Computed values

chalcopyrite CuInS2 in I-42d, Tl substituting for In, 10% Tl; r2SCAN; a: 5.532 Å; unit-cell parameter c: 11.15 Å; mean dopant-site bond length (CN = 4): 2.583 Å; change in cell volume per atom: 0.531 %
BaPt2Zn4, (100) film, about 8 Å thick (on the ordered crystal's own axes), with Cd for the outermost Zn; HSE06; density of electronic states g(E) within roughly 0.2 eV on either side of the Fermi level: 0.302 states/eV per atom
SrCeN2 in R-3m, No. 166, (10-10) surface plane, d_slab = 10.4 Å; r2SCAN; mean nearest-neighbor separation: 2.293 Å; height difference between the highest and lowest nuclei in the film: 9.155 Å; shortest interatomic contact: 1.988 Å
La8AgGa2 in P-1, No. 2, neutral Ga self-interstitial (Ga_i), 33-site supercell; HISS (remark: doubtful: the average over energy may be far from the value at the Fermi level itself, and can even change the other way); density of electronic states g(E) within roughly 0.4 eV on either side of the Fermi level: 0.741 states/eV per atom
TaTe2, vanadium substituting for Ta in a sheet, 1 out of 12; PBEsol; substitution energy: 0.04 eV
TaTi7Ru6Cu2 in Cm, No. 8, dopants close together; HSE06; density of electronic states g(E) within roughly 0.4 eV on either side of the Fermi level: 0.361 states/eV per atom
Mg3Y4Ir in P4/mmm, No. 123, Lu substituting for Y (LuY) (14-fold site), 1 out of 16; r2SCAN; a: 3.598 Å; unit-cell parameter c: 15.67 Å; mean dopant-site bond length (CN = 14): 3.470 Å; change in cell volume per atom: -0.424 %
Ba2YS3 in P-3m1, No. 164, (10-10) surface plane, d_slab = 14.4 Å; HISS; theoretical VBM–CBM gap: 0.00 eV
Co3Pt4Ni in I4/mmm, No. 139, (100) surface plane, d_slab = 5.7 Å; HISS (remark: doubtful: it includes the strain energy of another functional's geometry); specific surface energy: 1.87 J/m2
Zr5TaZn4 in P4/mmm, No. 123; HSE06; theoretical VBM–CBM gap: 0.00 eV
ScNbO4 in C2/c, (010) surface, 10.5 Å film; r2SCAN+D3(BJ) (remark: doubtful: the cells may differ in a second way, such as a distortion that only some of them made, so their differences needn't come from the stated change); ionization energy: 7.01 eV
LaCO in C2/m, No. 12, (010) surface plane, d_slab = 7.9 Å; optB88-vdW; specific surface energy: 1.06 J/m2
BaAgAsTe3 in P21/m, No. 11, (110) surface plane, d_slab = 7.8 Å; rev-vdW-DF2 (remark: doubtful: it includes the strain energy of another functional's geometry); specific surface energy: 0.42 J/m2
Ir8Al in I4/mmm; r2SCAN; density of electronic states g(E) within roughly 0.2 eV on either side of the Fermi level: 1.020 states/eV per atom
wurtsalt ZnZrN2, (11-20) surface plane, d_slab = 6.5 Å; r2SCAN; electron affinity (EA): 2.03 eV
BaPd5Au7 in C2, No. 5, neutral Au vacancy (VAu) (next to 7 Au, 1 Ba and 6 Pd), 26-site supercell; r2SCAN; density of electronic states g(E) within roughly 0.4 eV on either side of the Fermi level: 0.488 states/eV per atom
Sr2PtZn in Amm2, No. 38, (010) surface plane, d_slab = 6.7 Å; PBEsol; workfunction: 3.16 eV
La2Sb in P4/nmm, No. 129; r2SCAN+SOC; density of electronic states g(E) within roughly 0.2 eV on either side of the Fermi level: 1.023 states/eV per atom
Ga3TeSeS in Cm, No. 8, isolated sheet, layer count 2; MS1 (remark: doubtful); electron affinity (EA): 3.55 eV
Ti5Rh4Pt in P4/mmm, No. 123, (110) surface plane, d_slab = 8.2 Å; HISS; theoretical VBM–CBM gap: 0.00 eV
In2Au2Sn in P21/m, (010) surface, 9.4 Å film; r2SCAN+SOC; workfunction: 4.46 eV
tetragonal CaWO4; vdW-DF-C09; theoretical VBM–CBM gap: 4.18 eV
BeZnTe2 in P3m1, No. 156, neutral Te self-interstitial (Te_i), 36-atom supercell, referenced to the pure elements; MS-B86bl (remark: doubtful: it includes the strain energy of another functional's geometry); formation enthalpy: 2.72 eV
Ga3N2As in P63mc, Mn substituting for Ga (next to 4 N), 1 in 24; LDA (remark: doubtful: the moment doesn't fit the electron count, so bands are partly filled on this k-mesh); total magnetic moment per cell: 4.425 μB; highest spin magnetic moment among all atomic sites: 4.046 μB
Ni2Zr2Ge3 in Cmcm, No. 63; PBEsol; bulk modulus B0: 155 GPa
Nb2Si2BiSb in P4mm, No. 99; r2SCAN; density of electronic states g(E) within roughly 0.4 eV on either side of the Fermi level: 0.241 states/eV per atom; mixing energy relative to NbSiSb and NbSiBi in the P4/nmm structure: 8.285 meV per atom
ZrPt6Zn5 in C2/m, No. 12, neutral Pt vacancy (VPt) (next to 4 Pt, 7 Zn and 1 Zr), 36-atom supercell, referenced to the pure elements; PBEsol; formation enthalpy: 1.86 eV
CaPtZn2 in R3m, No. 160, (11-20) surface plane, d_slab = 8.7 Å; PBEsol; workfunction: 3.71 eV
Cu8P in I4/mmm, No. 139; PBEsol; formation enthalpy: -0.01 eV atom⁻¹
Ga5Al2As5Sb2 in P1, No. 1, neutral As self-interstitial (As_i), 28-site supercell; r2SCAN; max. displacement of host atoms: 1.230 Å
FeSi-type RuGe; PBEsol0; theoretical maximum gap around the Fermi energy: 1.242 eV; theoretical energy separation between the highest filled and lowest empty states: 1.242 eV [measured: band gap 0.15 eV (B20 cubic, ceramic, electrical resistivity)]
Ti2Pd3 in C2/m, No. 12, In substituting for Ti (InTi), 1 out of 12; PET-OMat-S (machine-learned potential); substitution energy: 0.11 eV